GGA-PBEsol predicts that ScN in P63/mmc (+3.38% shear strain between [0001] and [1-100]) has a calculated band gap of 0.29 eV. When unstrained ScN (Fm-3m) is measured, the band gap is 0.9 eV.
vdW-DF-cx predicts that monoclinic BiSbTe3 in P21/m, No. 11 (ε_biax = +0.5% in the (001) plane) (remark: doubtful: the gap is so narrow that the bands may be crossed or inverted) has a calculated band gap of 0.14 eV.
PBE0@PBE gives WO3 in P4/nmm (-1.5% biaxial strain in the (100) plane, other dimensions held) a calculated band gap of 2.85 eV. In the lab, unstrained WO3 (P21/c) shows a band gap of 2.75 eV (crystalline).
LDA predicts that trigonal AlB3N3As in P3m1, No. 156 (under an applied pressure of 2 GPa) has a calculated band gap of 0.00 eV.
GW (G0W0 from PBE) gives rhombohedral germanium monosulfide in R3m, No. 160 (ε_biax = +1.5% in the (0001) plane) (remark: doubtful: the step to a band edge, which was taken from another method's bands, may not hold here) a calculated band gap of 0.20 eV. As measured, unstrained GeS (phase not stated) has a band gap of 1.65 eV (indirect, bulk).
rev-vdW-DF2 predicts that orthorhombic Ga5Al3N8 in Pmm2, No. 25 has a calculated band gap of 1.53 eV.
r2SCAN+rVV10 gives orthorhombic VW3S8 in Pmm2, No. 25 a calculated band gap of 0.00 eV.
HSE06@PBE predicts that K2Se3 in Cmc21 (-3% biaxial strain in the (010) plane) has a calculated band gap of 1.39 eV.
HSE06@PBE gives Cs2PbSnBr6 in P4/mmm a calculated band gap of 1.67 eV.
HSE06@PBE gives hexagonal Ga2CaP2 in P63/mmc, No. 194 a calculated band gap of 0.76 eV.
HSE06@PBE gives CdZnSe2 in P3m1 a calculated band gap of 1.62 eV. Measurements on CdZnSe2 (alloy, F-43m) find a band gap of 2.1 eV (experimental value quoted from Adachi's 2009 compilation).
vdW-DF2 gives Mn2Rh2SbIn3 in Pm a calculated band gap of 0.00 eV.
HSE06@PBE gives monoclinic ZnCd3S4 in Pm, No. 6 (ε_biax = -0.5% in the (001) plane) a calculated band gap of 2.19 eV.
HSE06@PBE predicts that 3C-gallium(III) phosphide has a calculated band gap of 2.30 eV. Experimentally, it has a band gap of 2.26 eV (cubic, 300 K).
revPBE predicts that orthorhombic IrZrSi2 in Pmn21, No. 31 (at the lattice parameters of TiIrSi2) has a calculated band gap of 0.00 eV.
GLLB-SC gives Li2Si2O5 in Ccc2 (+3% biaxial strain in the (001) plane) a calculated band gap of 9.10 eV.